Simulation summary

Formula  Space group  Functional  Volume [Å³ per atom]  measured
Zr$_{3}$Mn$_{4}$Si$_{4}$  Immm, #71  r²SCAN  15.6  -
potassium manganate  Pnma, #62  r2SCAN+U  16.3  volume 16.65 Å³/atom (diffraction)
CoNi3Si8  Pm-3m  r²SCAN  12.8  -
Ba3Pt4Bi4  Imm2  r2SCAN+rVV10  28.8  -